DFT results

crystal; space group; case; experimental value; method; remark; result
ε-GaTe; P6̄m2; -; GaTe (C2/m): bulk modulus = 36.1 GPa (high-pressure diffraction); rev-vdW-DF2; -; compression modulus 25 GPa
L12 Fe₃Ge; -; -; a = 3.66 Å (cubic L1_2 (ε1)); PBE; -; "density 8.287 g/cm³; ⟨d_NN⟩ 2.572 Å; cell parameter a 3.637 Å; avg. NN distance at the Fe site (12 neighbors) 2.572 Å"
GaAlO₃; R3c; biaxial ε_∥ = +1.5%, (101̄0) plane; -; PET-OMAD-S (machine-learned potential); -; "E_strained − E_unstrained 5.308 meV per atom; average in-plane normal stress (+ tensile, − compressive) 6.022 GPa"
In₂Te₃; -; sheet; -; PBE; -; theoretical bandgap 0.00 eV
Ga₄N₃Cl₃; -; sheet, ε_xx = +2%, other strain components zero, x ∥ shortest lattice vector; -; HSE06@PBE; doubtful; VBM depth below vacuum 7.53 eV
BaMgC2O6; R-3m; -; -; PBE; -; static dielectric constant ε_0 10.1
Ru4SiGe3; R3; on the lattice of Co4SiGe3; -; SevenNet-l3i5 (machine-learned potential); -; compression modulus 379 GPa
MnHgSSe; P3m1; -; -; MACE-MPA-0 (machine-learned potential); -; "second-order elastic constant C44 9.07 GPa; ν_H 0.389; longitudinal wave velocity of the polycrystalline aggregate 3.175 km/s; shear sound speed (polycrystalline) 1.352 km/s; Debye temperature from elastic wave velocities 152.2 K"